Simulation summary

formula  space group  case  theory  remark  calculated band gap [eV]  experiment
tetragonal TiRhCu2  P4/mmm, #123  -  HISS  -  0.00  -
MgTiNi4  F-43m  on the lattice of MgHfNi4  LDA  -  0.00  -
rhombohedral Sb2Se2Te  R-3m, #166  -2% axial strain in the [11-20] direction  HSE12s+SOC  -  0.44  -
orthorhombic Na3AlAs2  Ibam, #72  -  HSE06  -  1.65  -
Sr2MnCdO2Se2  Cm  on the lattice of Sr2MnZnO2Se2  r2SCAN  -  1.85  -
AuIrS2  R-3m  +2% uniaxial strain along [0001]  HSE06  -  2.04  -
tetragonal Zr2Ag3  P4/nmm, #129  (100) in-plane biaxial strain of -1%  HSE06  -  0.00  -
orthorhombic CaSnO2  Pmmn, #59  -  r2SCAN  -  0.78  -
fergusonite YTaO4  C2/c, #15  -  LDA  -  4.04  band gap 5.0 eV (transmittance)
tetragonal TiNiRu5  P4/mmm, #123  -  HSE12  -  0.00  -
cubic AgCdIrH6  F-43m, #216  -  DSH  -  4.17  -
CdSnO3  P21/m  -2.25% uniaxial strain along [010], other dimensions held  HSE12  -  2.97  unstrained CdSnO3 (perovskite): band gap 3.0 eV
trigonal TlCdPCl6  P312, #149  -  GW (G0W0 from PBEsol)  -  3.92  -
In3Ga3Al2Sb8  R3m  -  r2SCAN  doubtful: the gap is so narrow that the bands may be crossed or inverted  0.10  -
ZrSe2Br2  C2/m  -  MS-PBEl  -  1.49  -
trigonal In6N2P3As  P3m1, #156  -  HSE03  -  0.00  -
tetragonal BeZn3S4  I-42m, #121  -  LDA  -  2.55  -
triclinic ordered Mg0.5Hg0.5GeAs1.5P0.5  P1, #1  -  HISS  -  1.38  -
monoclinic ordered Pb2MgS1.5Se1.5  C2/m, #12  -  rVV10  -  0.58  -
In2BiSbS6  Pmn21  -  HSE06  -  2.28  -
CaBiS2Br  C2/m  +3% biaxial strain in the (010) plane  WC  -  1.90  -
rhombohedral ordered MgS0.2Se0.2Te0.6  R3m, #160  -0.8% axial strain in the [0001] direction  GW (G0W0 from PBEsol)  -  2.85  -
Na3TaSe4  I-42m  -  DSH  -  4.27  -
orthorhombic ordered In0.5Al0.5As0.5P0.5  P222_1, #17  -  HSE06  -  1.82  -